Calculated properties

Q: What does r2SCAN+SOC give for B1 yttrium monoselenide?
A: The DOS within ~0.2 eV of EF is 0.493 states/eV per atom and the average Fermi velocity is 8.527 10⁵ m/s.

Q: What does DFT-PBEsol give for monoclinic Ni3FeB4 (Cm, #8) (+1.5% shear deformation between [010] and [001])?
A: The DOS within ~0.2 eV of EF is 0.388 states/eV per atom, the spin polarization near the Fermi level is 19.43 %, the largest local magnetic moment (spin contribution) is 0.432 μB, the strain energy Es is 0.873 meV atom⁻¹ and the τ is 2.384 GPa.

Task: estimate the PET-OMAD-S (machine-learned potential) result for orthorhombic ordered InP0.5As0.5 (Pmm2, #25) (+4.5% biaxial (001) strain at constant perpendicular cell length).
Answer: strain energy Es 39.30 meV atom⁻¹ and average of the two in-plane principal stresses (tension taken as positive) 4.744 GPa

Task: estimate the DFT-PBEsol result for AlGaV2Se8 (C2) (+1.5% biaxial strain in the (001) plane, other dimensions held) (remark: doubtful: the gap is so narrow that the bands may be crossed or inverted).
Answer: calculated band gap 0.13 eV

Task: estimate the PBE+D3(BJ) result for thortveitite-type dimagnesium diphosphate (+0.8% equibiaxial strain in (001)).
Answer: hole conductivity effective mass (directional harmonic mean) 2.187 mₑ

Q: What does DFT-PBE give for rhombohedral MoTi4C5 (R-3m, #166) (under uniaxial strain of +0.5% in the [0001] direction)?
A: The a is 3.057 Å, the c-axis lattice parameter is 37.93 Å, the density is 5.639 g cm⁻³, the mean NN distance is 2.166 Å, the minimum first-shell coordination distance d_min of Mo is 2.177 Å and the first-shell Mo bond distance (max.) is 2.177 Å.

Q: What does rSCAN give for monoclinic ordered GaP0.25As0.75 (Cm, #8)?
A: The electron band mass is 0.07 mₑ.
When GaP0.25As0.75 (alloy, F-43m) is measured, the electron mass is 0.15 m_e (5.7e+18 carriers per cm³, 300 K, n-type, reflectivity and Faraday rotation).

Q: What does DFT-r2SCAN give for antifluorite dilithium selenide (+1.5% equibiaxial strain in (110))?
A: The strain energy Es is 1.789 meV atom⁻¹ and the average of the two in-plane principal stresses (tension taken as positive) is 1.162 GPa.

Q: What does DFT (LDA) give for α-quartz silicon(IV) oxide (+1% equibiaxial strain in (0001))?
A: The calculated smallest direct gap is 7.262 eV.
Experimentally, unstrained SiO2 (P42/mnm) has an optical gap of 8.75 eV (single crystal, 290 K, optical absorption threshold).

Task: estimate the PET-MAD-S 1.6 (machine-learned potential) result for monoclinic YGaIn4N6 (Cm, #8).
Answer: formation energy -0.45 eV/atom

Q: What does DFT-PBEsol give for Ag3Cu2CoSn2 (R3m)?
A: The magnetic moment per atom is 0.16 μB per atom.

Q: What does MACE-MPA-0 (machine-learned potential) give for tetragonal Fe3VN (P4/mmm, #123) (-1% equibiaxial strain in (110))?
A: The volume per atom is 10.8 Å³/atom.

Task: estimate the DFT-PBE result for hexagonal SnRh (P63/mmc, #194) (at the lattice parameters of PtSn).
Answer: wavenumber of the lowest-lying optical phonon at the Brillouin zone centre (negative if imaginary) 98.92 cm^-1

Task: estimate the DFT-PBEsol result for RbV2O5 (Pmmn).
Answer: largest local magnetic moment (spin contribution) 0.539 μB

Task: estimate the DFT-PBEsol result for hexagonal ordered Ta0.4Nb0.6N (P-6m2, #187) (+2.4% equibiaxial strain in (0001)) (remark: doubtful).
Answer: DOS within ~0.2 eV of EF 0.100 states/eV per atom

Task: estimate the PBE+U result for Li2CuF4 (P21/c).
Answer: hole conductivity effective mass (directional harmonic mean) 4.077 mₑ and largest local magnetic moment (spin contribution) 0.810 μB

Task: estimate the DFT-PBEsol result for monoclinic SnIn2SiO7 (Cm, #8).
Answer: volume per atom 13.3 Å³/atom

Task: estimate the DFT (LDA) result for 4H-SiC (P63mc) (-1% biaxial strain in the (0001) plane).
Answer: volume per atom 9.9 Å³/atom
As measured, unstrained SiC (R3m) has a volume of 10.35 Å³/atom (diffraction).

Q: What does r2SCAN+rVV10 give for a sheet of GeSe2 (remark: doubtful: the gap is so narrow that the bands may be crossed or inverted)?
A: The calculated smallest direct gap is 0.700 eV.

Q: What does PET-MAD-S 1.6 (machine-learned potential) give for Sc3GaN4 (I4/mmm)?
A: The elastic tensor component C44 is 160.7 GPa, the Poisson's ratio (Hill) is 0.207, the longitudinal sound velocity vl (polycrystalline) is 8.933 km/s, the speed of sound (shear waves, polycrystal) is 5.431 km/s and the Debye temperature from elastic constants is 805.0 K.

Task: estimate the DFT-PBEsol result for A15 niobium-three-tin.
Answer: a 5.259 Å, density 9.075 g cm⁻³, mean NN distance 2.707 Å, minimum first-shell coordination distance d_min of Sn 2.940 Å and first-shell Sn bond distance (max.) 2.940 Å
Experiment gives it a = 5.291 Å (cubic, single crystal, 293 K, X-ray diffraction) and a density of 8.95 g/cm³ (Cr3Si type).

Task: estimate the PBE+D3 result for a freestanding sheet of ordered InSe0.5S0.5.
Answer: hole conductivity effective mass (directional harmonic mean) 3.942 mₑ

Q: What does rev-vdW-DF2 give for hexagonal ordered WSe0.5Te1.5 (P-6m2, #187) (P3m1 ordered phase, 0% dissimilar pairs)?
A: The density is 9.501 g cm⁻³, the mean NN distance is 2.691 Å, the a is 3.473 Å and the c-axis lattice parameter is 27.75 Å.

Task: estimate the DFT-PBEsol result for rhombohedral WTaC2 (R-3m, #166).
Answer: a 3.110 Å, c-axis lattice parameter 15.19 Å, density 15.22 g cm⁻³ and mean NN distance 2.192 Å